DFT results

## cubic strontium fluoride (111) surface, t_film = 10.0 Å
GGA-PBEsol results
theoretical smallest direct gap: 6.533 eV

## B-type Sc2O3 [C2/m], (100) surface, 4.3 Å film
GGA-PBEsol results
theoretical smallest direct gap: 3.677 eV
measured: bulk Sc2O3 (Ia-3): band gap 5.7 eV

## tantalum(V) nitride (Ta3N5) [Cmcm], (001) face, t_film = 10.2 Å
HSE06@PBE results
theoretical smallest direct gap: 2.579 eV

## KCaCO3F [P-6m2], (11-20) surface, 10.3 Å film
HSE06@PBE results
theoretical smallest direct gap: 5.655 eV

## ordered Cd0.5Zn0.5S0.5Se0.5 (11-20) surface [P3m1], t_film = 6.0 Å
DFT-LDA results
theoretical smallest direct gap: 2.229 eV
measured: Cd0.5Zn0.5S0.5Se0.5 (wurtzite, P63mc): band gap 2.43 eV (film, 300 K, optical transmission)

## Ge2SbAlSe5 [P3m1], sheet, 1 layer
HSE06@PBE results
theoretical smallest direct gap: 1.055 eV

## 2H-Si0.5Ge0.5 (10-10) surface, 10.3 Å thick hydrogen-passivated film
PBE0@PBE results
theoretical smallest direct gap: 2.070 eV

## ordered HgS0.5Se0.5 (11-20) surface [P3m1], t_film = 6.4 Å
HSE06 hybrid DFT results
theoretical smallest direct gap: 2.025 eV

## β-Ge3N4 [P63/m], (0001) surface, 6.2 Å film
PBE+D3(BJ) results
theoretical smallest direct gap: 1.179 eV

## magnesium tantalate (MgTa2O6) [P42/mnm], (001) face, t_film = 9.2 Å
GGA-PBE results
theoretical smallest direct gap: 2.664 eV
measured: MgTa2O6 (P42/mnm): optical gap 4.28 eV (at an unstated temperature, from the absorption edge in transmission, on a single crystal)

## ordered Hg0.5Zn0.5Se (11-20) surface [P3m1], t_film = 8.5 Å
HSE06 hybrid DFT results
theoretical smallest direct gap: 1.993 eV

## α-tin (111) surface, 11.3 Å thick hydrogen-passivated film
GGA-PBE results
theoretical smallest direct gap: 0.193 eV
measured: bulk Sn (α (gray tin), Fd-3m): band gap 0.0 eV (zero-gap)

## wurtzite gallium arsenide
HSE06@PBE results
theoretical smallest direct gap: 0.749 eV
measured: GaAs (F-43m): band gap 1.4 eV (300 K)

## HfZrS4 [C2/m]
HSE06 hybrid DFT results
theoretical smallest direct gap: 1.751 eV

## Si2GeN4 [P21/m]
PBE+D3(BJ) results
theoretical smallest direct gap: 3.831 eV

## tetragonal tin monoxide, nanosheet, number of layers: 2
GGA-PBEsol results
theoretical smallest direct gap: 2.191 eV
measured: bulk SnO (P4/nmm): smallest direct gap 2.27 eV